{"formula": "rhombohedral SnSb7", "sg": "No. 148", "xc": "RPBE", "formation energy [eV per atom]": 0.12}
{"formula": "monoclinic Zn6S5Te", "sg": "No. 8", "xc": "PBE", "shortest distance from Zn to its first shell of neighbours [Å]": 2.326, "longest distance from Zn to its first shell of neighbours [Å]": 2.606}
{"formula": "Si2CGe", "sg": "P3m1", "case": "-1% biaxial strain in the (0001) plane", "xc": "PBEsol", "strain normal to the (0001) plane [%]": 0.806}
{"formula": "trigonal TiTa", "sg": "No. 164", "xc": "PET-OMat-S (machine-learned potential)", "formation energy [eV per atom]": 0.14}
{"formula": "monoclinic Pt2Ni2SiGe3", "sg": "No. 6", "xc": "RPBE", "remark": "doubtful: it includes the strain energy of another functional's geometry", "formation energy [eV per atom]": -0.39}
{"formula": "tetragonal ThFe4Al8", "sg": "No. 139", "case": "uniaxial [110] strain of +0.75%", "xc": "PBEsol", "density of states within about 0.4 eV of the Fermi level [states/eV per atom]": 0.582, "spin polarisation near the Fermi level [%]": -28.18, "largest spin moment on one atom [μB]": 1.397, "energy relative to the unstrained cell [meV/atom]": 0.564, "uniaxial stress, positive in tension [GPa]": 1.618, "experiment": "unstrained ThFe4Al8 (I4/mmm): ordered moment = 1 μB (powder, for Fe, 1.5 K, neutron diffraction)"}
{"formula": "hexagonal CdS", "sg": "No. 186", "xc": "r²SCAN", "formation energy [eV per atom]": -0.83, "experiment": "CdS (greenockite, P63mc): formation enthalpy = -161.9 kJ/mol (298.15 K)"}
{"formula": "LiBi8InTe14", "sg": "P2/m", "case": "-1.5% uniaxial strain along [010]", "xc": "PBE+D3(BJ)", "longest distance from Bi to its first shell of neighbours [Å]": 3.296, "mean transverse strain [%]": 0.477}
{"formula": "trigonal MnVCS", "sg": "No. 156", "case": "biaxial ε∥ = -1.2%, (0001) plane", "xc": "PBE", "density of states within about 0.2 eV of the Fermi level [states/eV per atom]": 0.674, "spin polarisation near the Fermi level [%]": 17.57, "largest spin moment on one atom [μB]": 2.057}
{"formula": "tetragonal Rb3CrCl6", "sg": "No. 139", "xc": "LDA+U", "volume [Å³ per atom]": 30.7}
{"formula": "AlB2N3", "sg": "Fmm2", "case": "at 1 GPa", "xc": "rev-vdW-DF2", "remark": "doubtful", "hole mass (harmonic mean over directions) [m_e]": 1.012}
{"formula": "orthorhombic SnGeSe4", "sg": "No. 65", "xc": "PBEsol", "density of states within about 0.2 eV of the Fermi level [states/eV per atom]": 0.469}
{"formula": "CuPt-ordered InGaP2", "sg": "No. 160", "xc": "r²SCAN", "calculated band gap [eV]": 1.08, "experiment": "band gap = 1.85 eV (CuPt-ordered, 298 K, ordered alloy, smallest gap observed)"}
{"formula": "orthorhombic CsCdClI2", "sg": "No. 47", "case": "biaxial ε∥ = +1%, (010) plane", "xc": "PBE", "electron effective mass [electron masses]": 0.27}
{"formula": "orthorhombic VW2NbS8", "sg": "No. 25", "case": "biaxial ε∥ = +0.75%, (010) plane", "xc": "PBE+D3(BJ)", "remark": "doubtful", "density of states within about 0.4 eV of the Fermi level [states/eV per atom]": 0.436, "spin polarisation near the Fermi level [%]": -4.00, "largest spin moment on one atom [μB]": 0.219}
{"formula": "Ag4CuAl5", "sg": "P-6m2", "case": "+2.25% shear strain between [11-20] and [0001]", "xc": "PBEsol", "mean distance to the nearest neighbour [Å]": 2.680, "shortest distance from Ag to its first shell of neighbours [Å]": 2.741, "longest distance from Ag to its first shell of neighbours [Å]": 2.898}